1. Cu2Ni3Sn2 [R-3m]: r²SCAN density 9.287 g/cm^3, average distance from each atom to its closest neighbor 2.489 Å, lattice parameter a 4.228 Å, c-axis lattice parameter 18.73 Å, avg. NN distance at the Cu site (11 neighbors) 2.698 Å
2. intermetallic HfTiSn [I4mm]: r²SCAN phonon contribution to the basal-plane electrical resistivity at 300 K 82.01 micro-ohm cm, phonon-induced electrical resistivity in the c direction at 300 K 42.19 micro-ohm cm, electron-phonon coupling parameter 0.333, conduction-electron mean free path at 300 K 6.459 nm
3. Li4SrSb2 (lithium strontium antimonide) [R-3m]: r²SCAN hole effective mass mh* harmonically averaged over directions 0.324 mₑ
4. Mg2Pb2SnS5 [R3m], +2.4% uniaxial strain along [0001]: GGA-PBEsol (remark: doubtful: the gap is so narrow that the bands may be crossed or inverted) computed direct band gap 0.779 eV
5. Zn4S3Te [R3m]: PET-OMAD-S (machine-learned potential) formation energy from the elements -0.7 eV/atom
6. intermetallic Sc2IrAg [P4/mmm]: HSE computed bandgap energy 0.0 eV
7. Sr2GaAl7 [P-4m2]: r²SCAN DOS near EF (about ±0.2 eV) 0.192 states/eV per atom
8. In3Ga2P4Sb [R3m]: GGA-PBEsol C44 25.81 GPa, Poisson's ratio (Voigt–Reuss–Hill average) 0.285, theoretical Vickers hardness (Hv, empirical model) 4.813 GPa, longitudinal wave velocity of the polycrystalline aggregate 4.669 km/s, transverse elastic wave velocity in the polycrystal 2.558 km/s, ΘD (elastic) 290.9 K
9. MgIn2Se4 [I-42m]: evGW0@r²SCAN computed bandgap energy 2.3 eV
10. ScGaAlN3 (scandium gallium aluminum nitride) [Imm2], uniaxial [010] strain of -0.75%: SCAN+rVV10 mean atomic volume 10 Å^3/atom
11. TaAlPt3 [Cmcm], on the lattice of TaAlRu3: r²SCAN average distance from each atom to its closest neighbor 2.559 Å, first-shell ⟨d⟩ at the Pt site 2.810 Å
12. NaRhBr6 [R-3]: WC formation energy from the elements -0.8 eV/atom
13. intermetallic Ru2NiAl3 [P4/mmm]: r²SCAN formation energy from the elements -0.7 eV/atom
14. CaAgSeCl [R-3m]: MACE-MPA-0+D3(BJ) (machine-learned potential) wavenumber of the lowest-lying optical phonon at the Brillouin zone centre (negative if imaginary) 46.04 cm^-1
15. α-AuTi3 [Pm-3m]: MACE-MPA-0 (machine-learned potential) mean atomic volume 17 Å^3/atom [measured: volume = 17.83 Å³/atom (diffraction)]
16. intermetallic W3Mo2Ru [P4/mmm]: GGA-PBEsol bulk elastic modulus 306 GPa
17. Ti2SnPtS8 [P3m1]: HLE17 computed bandgap energy 0.4 eV
18. NaC2N2Br [C2/m]: HSE electron effective mass m* 0.92 mₑ
19. Sn2S2SeTe [P3m1], uniaxial [1-100] strain of -0.5%: vdW-DF-cx computed bandgap energy 0.0 eV
20. GeNb2SiSb2 [P-4m2]: r²SCAN mean atomic volume 19 Å^3/atom
21. Cd2OS [P3m1], at 0.5 GPa: LDA mean atomic volume 20 Å^3/atom
22. MgZn3Te4 (magnesium zinc telluride) [R3m]: MACE-MPA-0+D3(BJ) (machine-learned potential) wavenumber of the lowest-lying optical phonon at the Brillouin zone centre (negative if imaginary) 29.27 cm^-1
23. WZ InP: HSE computed bandgap energy 1.5 eV [measured: InP (P63mc): band gap = 1.42 eV (nanostructure, 300 K, photoluminescence)]
24. YCoBN [P4/nmm]: HSE mean atomic volume 11 Å^3/atom
25. Ba2AlBiO6 (barium aluminum bismuth oxide) [Fm-3m]: SCAN electron effective mass m* 0.13 mₑ
26. Hf3Zr3C (hafnium zirconium carbide) [P1]: PET-MAD-S 1.6 (machine-learned potential) mean atomic volume 21 Å^3/atom
27. ScZnAlO4 (scandium zinc aluminum oxide) [R3m], uniaxial [0001] strain of +2.4%: MACE-MPA-0 (machine-learned potential) mean atomic volume 11 Å^3/atom
28. W4TiN5 (tungsten titanium nitride) [P-6m2]: GGA-PBEsol density 14.28 g/cm^3, average distance from each atom to its closest neighbor 2.158 Å, lattice parameter a 2.844 Å, c-axis lattice parameter 14.16 Å, avg. NN distance at the Ti site (6 neighbors) 2.165 Å
29. BaSrSi [F-43m]: LDA (remark: without LO-TO splitting) top zone-centre optical mode 182 cm^-1
30. Pb2SnSe3 [Imm2]: GGA-PBEsol mean atomic volume 28 Å^3/atom
31. PtPdTe3S [P3m1]: rVV10 (remark: without LO-TO splitting) top zone-centre optical mode 227 cm^-1
32. Ba2MgInZn2Ga4 [C222], -1% equibiaxial strain in (001): PBEsol+D3(BJ) (remark: doubtful) DOS near EF (about ±0.2 eV) 0.425 states/eV per atom